Calculated properties

δ-NbN
functional: GGA-PBE
crystal density: 8.283 g/cc
avg. NN distance rNN: 2.205 Å
a: 4.409 Å
average distance from the Nb site to its 6 nearest neighbors: 2.205 Å
measured: density 8.43 g/cm³ (B1 (NaCl)), a = 4.42 Å (rock salt)

AuAlCl2Br2 in Cm
functional: PET-OMAD-S+D3(BJ) (machine-learned potential)
ΔEf: -0.89 eV per atom

monoclinic ScAlO₃ in #15, at a pressure of 8 GPa
functional: r²SCAN
harmonic average of the effective mass of holes over crystal directions: 0.937 m₀

cubic LiGa₃ in #221, lattice parameters set to LiAl₃ values
functional: r²SCAN
remark: doubtful
average electron speed at the Fermi level: 13.81 10⁵ m/s

monoclinic Y₆AlGaN₈ in #12, lattice parameters set to Y₆ScGaN₈ values
functional: GGA-PBE
avg. NN distance rNN: 2.360 Å
average distance from the Al site to its 6 nearest neighbors: 2.264 Å

Pt3Bi2Se2 in I213, +2% uniaxial strain along [110]
functional: GGA-PBE
crystal density: 11.77 g/cc
avg. NN distance rNN: 2.569 Å
minimum first-shell coordination distance d_min of Pt: 2.461 Å
longest Pt–neighbour distance in the first coordination sphere: 2.471 Å
average transverse strain: -0.829 %

rhombohedral AlNi in #166, biaxial ε∥ = +3%, (0001) plane
functional: EAM (force field)
strain energy Es: 18.08 meV per atom
mean in-plane normal stress in the tension-positive convention: 7.107 GPa

stannite-type Cu₂HgSnSe₄, [100]–[001] shear strain: +4.5%
functional: r²SCAN
avg. NN distance rNN: 2.469 Å
minimum first-shell coordination distance d_min of Sn: 2.581 Å
longest Sn–neighbour distance in the first coordination sphere: 2.596 Å

NiAs-type CuSn in P63/mmc
functional: r²SCAN
remark: without LO-TO splitting
top zone-centre optical mode: 230 cm^-1

stishovite (SiO₂)
functional: GGA-PBE
remark: doubtful
relative energy vs. the P1 polymorph: 155.2 meV per atom

orthorhombic ScPb₂NbO₆ in #25
functional: B3LYP
computed minimum direct band gap: 3.939 eV
measured: ScPb2NbO6 (alloy, Pm-3m): band gap 3.2 eV (optical absorption edge)

hexagonal Cr₄GaAlC₂ in #187, biaxial ε∥ = -0.5%, (0001) plane
functional: GGA-PBE
a: 2.838 Å
c-axis length: 12.66 Å
crystal density: 6.180 g/cc
avg. NN distance rNN: 2.133 Å
minimum first-shell coordination distance d_min of Al: 2.667 Å
longest Al–neighbour distance in the first coordination sphere: 2.838 Å

BaHfN2 in R3m, -2.4% biaxial strain in the (0001) plane
functional: GGA-PBEsol
remark: without LO-TO splitting
top zone-centre optical mode: 792 cm^-1

KLiAu2S2 in Amm2, +1.6% biaxial strain in the (001) plane
functional: WC
computed minimum direct band gap: 2.030 eV

tetragonal Al₂AsSb in #123
functional: GGA-PBEsol
average volume per atom: 20.8 Å³/atom

rhombohedral Co₃NiSi₄ in #146, biaxial ε∥ = -1%, (0001) plane
functional: GGA-PBEsol
a: 6.153 Å
c-axis length: 7.710 Å
crystal density: 6.854 g/cc
avg. NN distance rNN: 2.293 Å
minimum first-shell coordination distance d_min of Si: 2.283 Å
longest Si–neighbour distance in the first coordination sphere: 2.741 Å

cubic AlB₃P₄ in #215, uniaxial [111] strain of +1.5%
functional: GW (G0W0@PBEsol)
computed minimum direct band gap: 1.423 eV

monoclinic Pb₃Zr₂SnO₉ in #6
functional: HSE
computed Eg: 3.86 eV

monoclinic RbLiF₂ in #15, +2% [100] uniaxial strain, lateral dimensions fixed
functional: GGA-PBEsol
strain energy Es: 1.168 meV per atom
tension-positive uniaxial stress: 1.196 GPa

ε-InSe in P-6m2
functional: PBE+D3(BJ)
average volume per atom: 29.0 Å³/atom

tetragonal HfSiO₄ in #109, at a pressure of 20 GPa
functional: r²SCAN
computed minimum direct band gap: 4.056 eV

Ge5SiP6 in Cm, -1.2% uniaxial strain along [100]
functional: PBE+D3(BJ)
strain energy Es: 0.372 meV per atom
tension-positive uniaxial stress: -0.471 GPa

monoclinic Ba₃SrMn₂O₆ in #9
functional: r²SCAN
net magnetization: 0.00 μB per atom

tetragonal NaAlSi in #129
functional: PET-OMat-S (machine-learned potential)
remark: without LO-TO splitting
top zone-centre optical mode: 375 cm^-1